Computed values

With r2SCAN, we obtain for a neutral oxygen vacancy (site 3 of 8) in Al2Mg3GeO8 (Cm) (28-atom cell, chemical potentials of the pure elements) a formation enthalpy of 3.89 eV.
Calculations on neutral antisite scandium on the indium sublattice in In2Pd5Sc (I4/mmm) (32-atom supercell) with r2SCAN+SOC yield a density of electronic states g(E) within roughly 0.4 eV on either side of the Fermi level of 0.314 states/eV per atom.
With r2SCAN+rVV10, we obtain for a sheet of VNICl3 (P-1) (2 layers) a CBM depth below vacuum of 5.44 eV.
Calculations on a (010)-oriented Zn3CdS4 surface (Cm) (5.8 Å thick film) with r2SCAN+SOC (remark: doubtful: it includes the strain energy of another functional's geometry) yield a surface energy σ of 0.48 J m-2.
With r2SCAN, we obtain for Mn2FePtNiPd7 (Cm) a calculated electronic band gap of 0.00 eV.
With r2SCAN+SOC, we obtain for a bromine substitutional on selenium in In2CuAsSe2 (I-4m2) (1-in-10 replacement) a substitution energy of 0.74 eV.
With PBEsol, we obtain for a nickel substitutional on aluminum in L21 AlCu2Ti (1-in-8 replacement) a density of electronic states g(E) within roughly 0.4 eV on either side of the Fermi level of 0.420 states/eV per atom.
With r2SCAN+rVV10, we obtain for N substituting for O in SrLa2RuO6 (R-3) (1 in 24) a net μ_spin per cell of 9 μ_B and a max. atomic spin moment m_s of 1.469 μ_B.
Calculations on the (110) surface of M-YTaO4 (C2/c) (9.5 Å film) with OFR2 yield a calculated electronic band gap of 3.95 eV. In experiments on bulk YTaO4 (C2/c), the band gap is 5.0 eV (transmittance).
With HSE06, we obtain for V14PdIr (Pm-3m) a maximum phonon frequency at Γ (simulation cell) of 350.1 cm⁻¹ and a V7Ir–V7Pd mixing energy (Im-3m endmembers as reference) of -6.368 meV per atom.
With r2SCAN, we obtain for HgCu2SiSe2Te2 (Fmm2) a formation energy of -0.24 eV/atom.
Calculations on a rhodium substitutional on cobalt in Co4IrZr (F-43m) (1-in-16 replacement) with PBEsol yield a density of electronic states g(E) within roughly 0.4 eV on either side of the Fermi level of 1.286 states/eV per atom, a spin polarization around the Fermi energy of -54.47 %, a net μ_spin per cell of 23.56 μ_B and a max. atomic spin moment m_s of 1.528 μ_B.